Computed values

Mn1 Sb1 W1 [F-43m]
functional: DFT-r2SCAN
volume: 16.9 Å³/atom

KCuTe2 [P4/mbm]
functional: r2SCAN, of the electrons alone, at long wavelengths
birefringence: 2.325
refractive index: 3.530

Ag3 O1 Ti4 [P-3m1]
functional: DFT-r2SCAN
theoretical band gap: 0.00 eV

BaN2 [C2/c], species: N2
functional: r2SCAN+D3
mean energy to give off all its N2: 2.17 eV per molecule
mass that it can give off as N2: 16.9 %

beta-magnesium hydride [Pa-3]
functional: r2SCAN+rVV10
density: 1.60 g/cm³
energy above competing phases: 33 meV/atom
cohesive energy: 2.41 eV/atom
experiment: MgH2 (P42/mnm): cohesive energy = 2.27 eV per atom; MgH2 (β, rutile type, P42/mnm): density = 1.42 g/cm³ (calculated from unit cell)

Pt2 Rh1 Sr3 [P63/mcm]
functional: DFT-PBEsol
density: 7.85 g/cm³
states at Fermi level: 0.65 per eV per atom

Ba1 Cd1 Sb2 Sr1 [Cmc21]
functional: r2SCAN+rVV10
static dielectric constant: 16.8

filled beta-cristobalite-type CsTaN2 [Fd-3m]
functional: DFT-r2SCAN
formation energy: -1.12 eV/atom

3R-tantalum carbosulfide [R-3m]
functional: r2SCAN, for the best-conducting or the mean polarisation
energy of the lowest plasmon for the best-conducting or the mean polarisation: 22.80 eV

tantalum pentoxide (Ta2O5) [Pmmn]
functional: DFT-r2SCAN
magnetic moment: 0.00 μB/atom

mercurous tungstate (Hg2WO4) [C2/c]
functional: an optimally tuned hybrid with spin-orbit coupling
theoretical band gap: 3.23 eV

AsTe3 [R-3m]
functional: optB86b-vdW
volume: 29.8 Å³/atom

Ga2 Pb1 S6 Si1 [P1]
functional: r2SCAN+rVV10
density: 4.13 g/cm³
energy above competing phases: 19 meV/atom
cohesive energy: 4.02 eV/atom

Hf2CS MAX phase
functional: DFT-PBEsol
phonon-limited resistivity at 300 K along the best direction: 10.43 μΩ cm
ratio of the highest to the lowest resistivity by direction: 1.74
phonon-limited resistivity at 77 K by Ziman's formula: 1.37 μΩ cm
rise of the phonon-limited resistivity with temperature at 300 K: 0.42 % per K
Drude lifetime of the electrons at 300 K: 33.4 fs
plasma energy in PBEsol: 3.47 eV

Ca1 Ge1 Mg1 [P4/nmm]
functional: DFT-HSE06
theoretical band gap: 0.50 eV

Ti1 W3 [Fm-3m]
functional: DFT-r2SCAN
density: 15.77 g/cm³
energy above competing phases: 35 meV/atom
cohesive energy: 7.19 eV/atom
states at Fermi level: 0.78 per eV per atom

Ac1 Bi1 Te4 [P4/nmm]
functional: r2SCAN+rVV10, from the optical spectrum
plasma energy of the free electrons: 6.33 eV

KPt5(CN)11 [P1]
functional: DFT-HSE06
theoretical band gap: 3.96 eV

Bi1 Br6 Cs2 In1 [R-3]
functional: r2SCAN+rVV10
theoretical band gap: 0.98 eV

LiSiSb [F-43m]
functional: DFT-r2SCAN
width of the clear window above the lowest plasmon: 0.00 eV
width of the hyperbolic range of photon energy: 0.00 eV
chroma C*: 1
lightness L*: 95
redness a*: 0.00
yellowness b*: 1

La1 N2 Pa1 Se1 [Cm]
functional: DFT-HSE06
theoretical least direct gap: 2.67 eV

Br1 N1 O1 Zn3 [P3m1]
functional: r2SCAN+rVV10
volume: 15.7 Å³/atom

Ca1 La1 Ru4 Si4 [P4/mmm]
functional: PBEsol, Reuss's bound at 300 K
Reuss bulk modulus at 300 K by PBEsol: 123.3 GPa

antifluorite Rb2O [Fm-3m]
functional: DFT-r2SCAN
density-of-states mass of the electrons: 0.37 mₑ
electron mass in the lightest direction: 0.37 mₑ
electron mass in the heaviest direction: 0.37 mₑ
electrons' distance to the next band at their edge: 3.16 eV
density-of-states mass of the holes: 15.16 mₑ
hole mass in the lightest direction: 4.33 mₑ

Ba2Cd2I [P63/mmc]
functional: r2SCAN+rVV10
density: 5.32 g/cm³
energy above competing phases: 10 meV/atom
cohesive energy: 2.60 eV/atom
states at Fermi level: 0.55 per eV per atom

Ag1 In1 Mg1 Te3 [Cm]
functional: DFT-HSE06
theoretical band gap: 1.24 eV

Ba1 Li2 Pd2 [P4/mmm]
functional: DFT-PBEsol
magnetic moment: 0.00 μB/atom

ordered Na0.5Li0.5CdSb [P3m1]
functional: DFT-r2SCAN
formation energy: -0.44 eV/atom

Cd1 O4 Sb2 [C2/m]
functional: DFT-HSE06
theoretical least direct gap: 3.49 eV

NaCl-type cadmium telluride
functional: rev-vdW-DF2
volume: 28.0 Å³/atom
experiment: CdTe (F-43m): volume = 34.01 Å³/atom (diffraction)

V7Pt [Pm-3]
functional: DFT-r2SCAN
density: 8.46 g/cm³
cohesive energy: 5.07 eV/atom
states at Fermi level: 1.18 per eV per atom

Ac1 S1 Sb1 Te3 [P4/nmm]
functional: r2SCAN+rVV10, from the optical spectrum
plasma energy of the free electrons: 7.21 eV